| Crystal | Space group | Case | Functional | Result | measured |
|---|---|---|---|---|---|
| TiSi6C7 | R3m | +1.5% uniaxial strain along [0001], other dimensions held | GFN1-xTB (tight binding) | hole mass (harmonic mean over directions) 1.242 m_e; energy relative to the unstrained cell 2.897 meV/atom; uniaxial stress, positive in tension 5.428 GPa | - |
| cristobalite-type AsBO4 | I-4 | - | PBE+D3(BJ) | calculated smallest direct gap 4.649 eV | - |
| LiSbSeTe | - | sheet | DFT-PBEsol | ionization potential 4.50 eV | - |
| 2H-Au | - | - | DFT (LDA) | volume 16.6 Å³ per atom | volume 17.77 Å³/atom (diffraction) |
| NbO4Ti | Cmmm | - | DFT-PBEsol | density 5.144 g/cm³; mean distance to the nearest neighbour 1.982 Å; lattice constant a 6.620 Å; lattice constant b 6.755 Å; lattice constant c 2.956 Å; mean distance from the Ti site to its 6 nearest neighbours 1.976 Å | - |
| rutile WO2 | P42/mnm | +2.4% biaxial strain in the (001) plane, other dimensions held | PET-OMAD-S (machine-learned potential) | energy relative to the unstrained cell 26.27 meV/atom; mean in-plane stress, positive in tension 15.49 GPa | - |
| HfO2 | Pca21 | +1.5% biaxial strain in the (001) plane | DFT-PBEsol | lattice constant a 5.309 Å; lattice constant b 5.101 Å; lattice constant c 4.997 Å; density 10.33 g/cm³; mean distance to the nearest neighbour 2.080 Å; shortest distance from O to its first shell of neighbours 2.054 Å | unstrained HfO2 (tetragonal, P42/nmc): density 10.01 g/cm³ (high-temperature phase) |
| Ge4Si3Sn | Pmm2 | biaxial ε∥ = +2%, (001) plane | PET-OMat-S (machine-learned potential) | lowest optical phonon at the zone centre (negative if imaginary) 61.24 cm⁻¹ | - |
| La3Ti2N3O4 | I-4m2 | -1.5% uniaxial strain along [001] | DFT-PBEsol | hole mass (harmonic mean over directions) 0.530 m_e; energy relative to the unstrained cell 2.117 meV/atom; uniaxial stress, positive in tension -3.383 GPa | - |
| CoNiSn2 | P-3m1 | - | DFT-PBE | density of states within about 0.2 eV of the Fermi level 0.605 states/eV per atom; mean Fermi velocity 5.657 10⁵ m/s; shear modulus (Hill average) 49.64 GPa; Young's modulus (Hill average) 129.7 GPa; elastic constant C11 155.6 GPa; elastic constant C12 93.30 GPa | - |
| N2W | Fd-3m | +1.5% [001] uniaxial strain | DFT-PBE | mean electron mass 0.15 electron masses | - |
| zinc-blende SiGe | F-43m | - | DFT-r2SCAN | shear modulus (Hill average) 63.33 GPa; Young's modulus (Hill average) 152.5 GPa; elastic constant C11 149.5 GPa; elastic constant C12 54.04 GPa; elastic constant C44 76.53 GPa | - |
| Re4S3Te5 | P3m1 | - | DFT (LDA) | volume 20.6 Å³ per atom | - |
| CuZrWO6 | P42nm | - | DFT-PBEsol | lattice constant a 4.772 Å; lattice constant c 9.121 Å; density 6.950 g/cm³; mean distance to the nearest neighbour 1.953 Å | - |
| rock-salt AgCl | Fm-3m | +3% uniaxial strain along [001] | DFT-r2SCAN | static permittivity 12.5 | unstrained AgCl (Fm-3m): static permittivity 12.3 (at 2 MHz) |
| MoO9W2 | P-3m1 | -1.6% [0001] uniaxial strain | HSE06@PBE | calculated smallest direct gap 2.155 eV | - |